| Crystal | Symmetry | System | Functional | Remark | Result | experiment |
|---|---|---|---|---|---|---|
| Co₂CuAg | No. 187 | - | PBE+rVV10L | - | density of electronic states g(E) within roughly 0.4 eV on either side of the Fermi level 1.025 states/eV per atom; spin polarization P close to the Fermi level -68.39 %; largest local spin magnetic moment μ_spin 1.786 Bohr magnetons | - |
| TaWMo2Se8 | P-6m2 | neutral H interstitial, 36-atom cell | PBE+D3(BJ) | - | density of electronic states g(E) within roughly 0.4 eV on either side of the Fermi level 0.301 states/eV per atom | - |
| stannite Cu2MnSnS4 | I-42m | Pd substituting for Cu, 25% Pd | GGA-PBEsol | - | density of electronic states g(E) within roughly 0.4 eV on either side of the Fermi level 0.327 states/eV per atom; spin polarization P close to the Fermi level 33.99 %; total magnetic moment per cell 8.365 Bohr magnetons; largest local spin magnetic moment μ_spin 3.757 Bohr magnetons | - |
| TaRe | No. 65 | neutral Re on the Ta site, 32-atom cell | DFT-LDA | - | density of electronic states g(E) within roughly 0.4 eV on either side of the Fermi level 0.583 states/eV per atom | - |
| α-tin monoxide | - | In at the Sn position, 1 in 16 | PBE+D3(BJ) | - | density of electronic states g(E) within roughly 0.4 eV on either side of the Fermi level 0.095 states/eV per atom | - |
| NbWCN | No. 25 | Bi at the W position, 25% Bi | GGA-PBE | - | density of electronic states g(E) within roughly 0.4 eV on either side of the Fermi level 0.266 states/eV per atom | - |
| 1T-titanium disulfide | - | neutral native Ti interstitial, under +1.5% of biaxial strain in the (0001) plane, 27-atom cell | PBE+D3(BJ) | doubtful | density of electronic states g(E) within roughly 0.4 eV on either side of the Fermi level 0.456 states/eV per atom | - |
| palladium ditelluride | No. 12 | - | GGA-PBEsol | - | density of electronic states g(E) within roughly 0.4 eV on either side of the Fermi level 0.490 states/eV per atom; orientationally averaged unscreened plasma frequency 5.454 eV; orientation-averaged ρλ product 13.43 10⁻¹⁶ Ω m² | PdTe2 (P-3m1): plasma energy = 4.5 eV (in the basal plane, 10 K, infrared reflectivity) |
| Nb₄W₄Al₂₃Zn | No. 139 | - | r²SCAN | - | density of electronic states g(E) within roughly 0.4 eV on either side of the Fermi level 0.312 states/eV per atom | - |
| MoSiC2 | P63mc | N substituting for C (next to 1 Mo and 3 Si), 25% N | GGA-PBE | - | density of electronic states g(E) within roughly 0.4 eV on either side of the Fermi level 0.512 states/eV per atom | - |
| CoNi₃Si₈ | No. 47 | neutral missing Si atom (next to 1 Co and 3 Ni), 24-atom cell | DFT-LDA | - | density of electronic states g(E) within roughly 0.4 eV on either side of the Fermi level 0.256 states/eV per atom | - |
| YRe₂SiC | No. 63 | - | GGA-PBE | - | density of electronic states g(E) within roughly 0.4 eV on either side of the Fermi level 0.508 states/eV per atom | - |
| Hf3InN4 | Pm-3m | neutral N vacancy (next to 6 Hf), 32-atom cell | r²SCAN | - | density of electronic states g(E) within roughly 0.4 eV on either side of the Fermi level 0.233 states/eV per atom | - |
| MgAl₂ | No. 65 | neutral missing Al atom (site 2 of 3), 36-atom cell | r2SCAN+rVV10 | - | density of electronic states g(E) within roughly 0.4 eV on either side of the Fermi level 0.388 states/eV per atom | - |
| Mo₃Si₅C₈ | No. 156 | N at the C position (site 4 of 8), 12.5% N | BLYP | - | density of electronic states g(E) within roughly 0.4 eV on either side of the Fermi level 0.425 states/eV per atom | - |
| LiPd₂Sn | No. 225 | - | r²SCAN | - | density of electronic states g(E) within roughly 0.4 eV on either side of the Fermi level 0.384 states/eV per atom | - |
| CrMoN2 | P63/mmc | Ti substituting for Mo, 12.5% Ti | revPBE | - | density of electronic states g(E) within roughly 0.4 eV on either side of the Fermi level 0.575 states/eV per atom | - |
| ThPd4Al8 | C2/m | Ag substituting for Pd, 1 in 8 | GGA-PBEsol | - | density of electronic states g(E) within roughly 0.4 eV on either side of the Fermi level 0.331 states/eV per atom | - |
| hexagonal tungsten carbide | - | F at the C position, 1 in 18 | GGA-PBEsol | - | density of electronic states g(E) within roughly 0.4 eV on either side of the Fermi level 0.193 states/eV per atom | - |
| ζ-Fe2N-type ditungsten carbide | - | - | AM05 | - | density of electronic states g(E) within roughly 0.4 eV on either side of the Fermi level 0.466 states/eV per atom | - |
| Pd₂Ni₂SiGe₃ | No. 6 | Mn at the Ni position (next to 4 Ge, 4 Pd and 2 Si), under +3% of biaxial strain in the (001) plane (on the ordered crystal's own axes), 25% Mn | r²SCAN | - | density of electronic states g(E) within roughly 0.4 eV on either side of the Fermi level 0.323 states/eV per atom; spin polarization P close to the Fermi level -17.62 %; total magnetic moment per cell 2.841 Bohr magnetons; largest local spin magnetic moment μ_spin 2.924 Bohr magnetons | - |
| Nb₄AsP₃ | No. 25 | Zr at the Nb position (site 3 of 4), under -2% of biaxial strain in the (001) plane ({001} on the underlying tetragonal axes), 12.5% Zr | GGA-PBEsol | - | density of electronic states g(E) within roughly 0.4 eV on either side of the Fermi level 0.435 states/eV per atom | - |
| PtPdGeSi | No. 11 | Ga at the Ge position, 1 in 8 | GGA-PBEsol | - | density of electronic states g(E) within roughly 0.4 eV on either side of the Fermi level 0.261 states/eV per atom | - |
| VNbO₄ | No. 4 | neutral missing Nb atom, 36-atom cell | GGA-PBEsol | - | density of electronic states g(E) within roughly 0.4 eV on either side of the Fermi level 0.331 states/eV per atom; spin polarization P close to the Fermi level 82.70 %; total magnetic moment per cell 7 Bohr magnetons; largest local spin magnetic moment μ_spin 1.162 Bohr magnetons | - |